Simulation summary

Ti2MoAl5 (Pmm2) was studied in DFT-PBEsol, where its volume equals 15.3 Å³/atom.

Within PBE0@PBE, SnSi5 (Imm2) is found to have a computed band gap of 1.49 eV.

Within PBE+U, Bi4CoNi3O12 (P-1) is found to have a largest spin moment on one atom of 2.680 μB.

Li12Mg16Eu (I-43m) was studied in PBE+U, where its largest spin moment on one atom equals 6.810 μB.

Experimentally, CaCO3 (R-3c) has a formation enthalpy of -1207.6 kJ/mol, or -2.5032 eV/atom (298 K). CaCO3 (P321) was studied in DFT-PBEsol, where its energy of formation equals -2.35 eV/atom.

Within HSE06@PBE, Na2Cd3Te4 (P-43m) (at 1.5 GPa) is found to have a computed band gap of 1.80 eV.

Experimentally, InP (F-43m) has a longitudinal speed of sound of 5.13 km/s. Experimentally, InP (zincblende, F-43m) has a transverse speed of sound of 3.103 km/s (300 K, one of two shear modes) and a Debye temperature of 420 K (273 K, calorimetric). Within DFT-PBEsol, rock-salt InP (Fm-3m) is found to have a longitudinal speed of sound in a polycrystal of 4.852 km/s, a transverse speed of sound in a polycrystal of 2.609 km/s and an elastic Debye temperature of 318.2 K.

chalcopyrite MgSiAs2 was studied in DFT-PBEsol, where its shear modulus (Hill average) equals 26.97 GPa, its Young's modulus (Hill average) equals 70.74 GPa, its elastic constant C11 equals 99.29 GPa, its elastic constant C12 equals 45.82 GPa and its elastic constant C13 equals 53.22 GPa.

Within DFT-r2SCAN, Mg3FeB8 (Cmmm) (+1% biaxial strain in the (001) plane) is found to have a density of states within about 0.4 eV of the Fermi level of 0.269 states/eV per atom, a spin polarisation near the Fermi level of -13.85 % and a largest spin moment on one atom of 2.999 μB.

AuAl5S8 (F-43m) was studied in AM05, where its energy of formation equals -0.90 eV/atom.

1T-SnSe2 (at 4 GPa) was studied in PBE+D3(BJ), where its lowest optical phonon at the zone centre (negative if imaginary) equals 144.3 cm⁻¹.

In experiments on Ta2O5 (β), the formation enthalpy is -489 kcal/mol (powder, 298.15 K, combustion bomb calorimetry). Within vdW-DF2, Ta2O5 (Pbam) is found to have an energy of formation of -3.14 eV/atom.

Within PET-OMat-S (machine-learned potential), ZrCoSi2 (P4/mmm) is found to have a volume of 14.3 Å³/atom.

Within EAM (force field), Ag2CuAl9 (P4/mmm) (+2.4% biaxial strain in the (001) plane) is found to have a volume of 16.6 Å³/atom.

Within DFT-PBE, Ca2NCl (P-3m1) is found to have an elastic constant C33 of 129.0 GPa and an elastic constant C44 of 12.75 GPa.

VNi2B12 (C2/c) was studied in DFT-PBE, where its computed gap between filled and empty bands at the mesh's k-points, which can be wider than the band gap (0 if under 0.1 eV) equals 0.00 eV.

Within DFT-r2SCAN, cristobalite-type BPO4 (I-4) (+0.5% uniaxial strain along [100]) is found to have a mean electron mass of 0.56 m_e.

PbGe3 (P63mc) was studied in PET-MAD-S 1.6 (machine-learned potential), where its shear modulus (Hill average) equals 25.15 GPa, its Young's modulus (Hill average) equals 64.93 GPa, its elastic constant C11 equals 84.72 GPa, its elastic constant C12 equals 36.53 GPa, its elastic constant C13 equals 30.19 GPa and its elastic constant C33 equals 103.5 GPa.

In the lab, CuCrS2 (R3m) shows a = 3.48, c = 18.689 Å (layered rhombohedral, ordered, hexagonal setting, powder X-ray diffraction). CuCrS2 (R3m) was studied in DFT-PBE, where its lattice constant a equals 3.525 Å, its lattice constant c equals 18.38 Å, its density equals 4.525 g/cm³ and its mean distance to the nearest neighbour equals 2.296 Å.

B2 CuPd (+2% biaxial strain in the (001) plane, other dimensions held) was studied in AM05 (remark: doubtful), where its density of states within about 0.2 eV of the Fermi level equals 0.655 states/eV per atom.

HfZrO4 (P-4m2) (-3% uniaxial strain along [001], other dimensions held) was studied in HSE06@PBE, where its computed band gap equals 6.04 eV.

Experimentally, Al0.5Ga1.5O3 (alloy, monoclinic beta, C2/m) has a band gap of 5.15 eV (film, XPS energy loss onset). Within DFT-r2SCAN, Ga3AlO6 (Cm) is found to have a computed band gap of 3.38 eV.

Within DFT-r2SCAN, CaCo2Ge2O8 (Cc) is found to have a net moment of 0.61 μB/atom.

Within DFT-r2SCAN, Mo6BC3 (Amm2) is found to have a lattice constant a of 2.980 Å, a lattice constant b of 8.726 Å, a lattice constant c of 8.538 Å, a density of 9.311 g/cm³ and a mean distance to the nearest neighbour of 2.262 Å.

KLaMoO4 (P4/nmm) was studied in DFT-HSE06, where its net moment equals 0.23 μB/atom.

Within SevenNet-l3i5 (machine-learned potential), cubic Ba2BiTaO6 (Fm-3m) is found to have an energy relative to the R-3 structure of 15.52 meV/atom.

When Sn3N4 (γ, spinel, Fd-3m) at ambient pressure is measured, the band gap is 1.55 eV. Within r²SCANh, Sn3N4 (P63/m) (at 20 GPa, started as P63) is found to have a computed band gap of 2.64 eV.

Within DFT-PBEsol, Tl3AsS3 (R3m) (+4.5% shear strain between [0001] and [11-20]) is found to have a hole mass (harmonic mean over directions) of 0.367 m_e, an energy relative to the unstrained cell of 1.149 meV/atom and a shear stress of 0.319 GPa.

In the lab, La2Al2O6 (R-3c) shows a formation enthalpy of -3588 kJ/mol (298 K). LaAlO3 (P3m1) was studied in DFT-PBE, where its energy of formation equals -2.71 eV/atom.

Experiment gives unstrained HfPtSi (Pnma) a volume of 15.91 Å³/atom (diffraction). Within PET-OMat-S+D3(BJ) (machine-learned potential), HfPtSi (Pnma) (-1.5% uniaxial strain along [001]) is found to have a volume of 15.6 Å³/atom.

Within PET-MAD-S 1.6 (machine-learned potential), GaAlSb2 (R3m) (+2% biaxial strain in the (0001) plane, other dimensions held) is found to have a lowest optical phonon at the zone centre (negative if imaginary) of 47.52 cm⁻¹.

Within RPBE, SrCaTi2O6 (Fm-3m) is found to have an energy of formation of -2.92 eV/atom.